| formula | symmetry | system | theory | remark | result | lab value |
|---|---|---|---|---|---|---|
| magnesium indium telluride (MgIn<sub>2</sub>Te<sub>4</sub>) | I-4 | - | r²SCAN+rVV10 | - | compression modulus 28 GPa | - |
| (100) Ni<sub>2</sub>AsP surface | P2<sub>1</sub>/c | slab: large | the study of adsorption in BEEF-vdW (on RPBE's structures) | - | σ<sub>BEEF</sub>-vdW(ΔE<sub>ads</sub>(H)) 0.11 eV; σ<sub>BEEF</sub>-vdW(ΔE<sub>ads</sub>(S)) 0.12 eV; BEEF-vdW error estimate for the adsorption energy of hydrogen relative to that of sulfur 0.14 eV | - |
| Ca<sub>2</sub>MgHg<sub>3</sub>O<sub>6</sub> | P6<sub>3</sub>/mcm | - | r2SCAN meta-GGA | - | compression modulus 85 GPa | - |
| In<sub>4</sub>TiS<sub>4</sub> | P2<sub>1</sub>/c | - | HSE06 hybrid DFT | - | computed band gap E<sub>g</sub> 1.55 eV | - |
| PtZnSn | F-43m | - | r2SCAN meta-GGA | - | mean atomic volume 19.5 Å3/atom | - |
| Y<sub>12</sub>MgCo<sub>35</sub>B<sub>24</sub> | Cmmm | - | r2SCAN meta-GGA | - | calculated density 7.24 g cm⁻³; E<sub>coh</sub> per atom 5.45 eV atom⁻¹; DOS(E<sub>F</sub>) 0.274 per eV per atom | - |
| LiMg<sub>15</sub>Al<sub>2</sub>Te<sub>18</sub> | P-1 | - | r2SCAN meta-GGA | - | mean atomic volume 33.6 Å3/atom | - |
| (110) NbOsBe<sub>2</sub> surface | Fm-3m | - | r2SCAN meta-GGA | perhaps lowered by a distortion | surface energy 2.36 J/m² | - |
| CaTbScO4 | P212121 | - | r2SCAN meta-GGA | 4f levels left out | computed band gap E<sub>g</sub> 4.87 eV | - |
| HfO2 | R-3 | interstitial He | SCAN | in a cell of 18 atoms | binding energy of an extra helium atom to the host lattice -0.43 eV; change in cell volume induced by one extra helium atom 3.6 Å^3 | - |
| Rh<sub>4</sub>Ir<sub>2</sub>In<sub>3</sub>SbS<sub>4</sub> | P2 | - | HSE06 hybrid DFT | - | magnetization M 0.00 μB/atom | - |
| Al2Ge3Se2 | R-3m | - | G0W0 with spin-orbit coupling | - | computed band gap E<sub>g</sub> 1.17 eV | - |
| Pd<sub>2</sub>AlO<sub>6</sub> | P4<sub>2</sub>/mnm | - | r2SCAN meta-GGA | - | computed band gap E<sub>g</sub> 0.00 eV | - |
| Cu3(BO3)2 | I-4 | - | r²SCAN+U+rVV10 | - | highest magnetic moment on any atom 0.72 μB; J<sub>s</sub> 0.00 T; energy by which FM order is favored over the best competing order -22 meV per magnetic atom | - |
| tungstenite (tungsten(IV) sulfide) | P6<sub>3</sub>/mmc | - | r²SCAN+rVV10 | - | calculated density 7.58 g cm⁻³; E<sub>hull</sub> (compound itself excluded from the hull) -916 meV atom⁻¹; E<sub>coh</sub> per atom 5.77 eV atom⁻¹ | density 7.5 g/cm³ (hexagonal, 298 K), cohesive energy 5.78 eV per atom |
| Pd<sub>5</sub>Tl<sub>3</sub> | C2/c | - | r2SCAN meta-GGA | - | computed band gap E<sub>g</sub> 0.00 eV | - |
| Bi<sub>3</sub>CrGeVO<sub>12</sub> | P2<sub>1</sub>/m | - | r2SCAN meta-GGA | - | mean atomic volume 15.1 Å3/atom | - |
| Hf3SiO8 | I-42m | (112) surface | r2SCAN meta-GGA | - | surface energy 1.66 J/m² | - |
| LiZn<sub>2</sub>InTe<sub>4</sub> | I-42m | - | the study of doping limits (r²SCAN+rVV10, against HSE06's band edges) | - | Fermi-level limit for hole doping, measured upward from the top of the valence band 0.54 eV; depth of the n-type pinning level below the bottom of the conduction band 0.83 eV; lower of the two doping limits, each measured into the gap from its band edge 0.54 eV | - |
| NaBaLaWO<sub>6</sub> | Pc | - | HSE06 hybrid DFT | - | magnetization M 0.00 μB/atom | - |
| γ-MnS | P63mc | - | HSE06 hybrid DFT | - | computed minimum direct energy gap 3.99 eV | - |
| (010) MgSi<sub>2</sub>O<sub>5</sub> surface | P2/c | - | r2SCAN meta-GGA | - | surface energy 0.80 J/m² | - |
| RbCuO | I4/mmm | - | r2SCAN meta-GGA | - | formation energy from the elements -1.06 eV atom⁻¹ | - |
| V<sub>8</sub>Si<sub>9</sub>As<sub>7</sub> | P4mm | - | r2SCAN meta-GGA | - | calculated density 5.79 g cm⁻³; E<sub>hull</sub> (compound itself excluded from the hull) 30 meV atom⁻¹; E<sub>coh</sub> per atom 4.58 eV atom⁻¹; DOS(E<sub>F</sub>) 0.28 per eV per atom | - |
| Ta<sub>4</sub>Re | I4/m | - | r2SCAN meta-GGA | - | calculated density 17.51 g cm⁻³; E<sub>hull</sub> (compound itself excluded from the hull) 10 meV atom⁻¹; E<sub>coh</sub> per atom 8.11 eV atom⁻¹; DOS(E<sub>F</sub>) 0.76 per eV per atom | - |
| CuCr2O4 | I41/amd | - | r²SCAN+U | - | highest magnetic moment on any atom 2.42 μB; J<sub>s</sub> 0.82 T; energy by which FM order is favored over the best competing order -90 meV per magnetic atom | ordered moment 2.61 μB (for Cr, the total of its ferrimagnetic and antiferromagnetic components, at 2 K, by neutron diffraction, on a powder), saturation moment per atom 0.071 μB (tetragonal spinel (c/a < 1), approximate) |
| BaTh2N3 (0001) surface | #164 | - | r2SCAN meta-GGA | - | surface energy 0.78 J/m² | - |
| takedaite (tricalcium borate) | - | gap: HSE06, wavelength: 589, thickness: 500 | an independent-particle absorption spectrum (r²SCAN, shifted to HSE06's gap) | - | computed blueshift of the optical absorption onset from the electronic band gap 0.77 eV; refractive index at a wavelength of 589 nm 1.73; birefringence (λ = 589 nm) 0.095 | - |
| Mg<sub>3</sub>CdV<sub>4</sub>F<sub>16</sub> | Cmm2 | - | r²SCAN+U | - | formation energy from the elements -3.24 eV atom⁻¹ | - |
| Mg4Pd5Be | Cmmm | (010) surface | RPBE | - | DFT-RPBE adsorption energy E<sub>ads</sub> of C 3.93 eV; RPBE-calculated adsorption energy E<sub>ads</sub> for CH<sub>3</sub> 1.10 eV; C adsorption energy minus CH<sub>3</sub> adsorption energy (RPBE) 2.83 eV | - |
| SrRhAl<sub>2</sub> | Cmcm | - | r2SCAN meta-GGA | - | formation energy from the elements -0.68 eV atom⁻¹ | - |
| AlVO<sub>3</sub> | R-3 | - | r²SCAN+U+rVV10 | - | mean atomic volume 9.3 Å3/atom | - |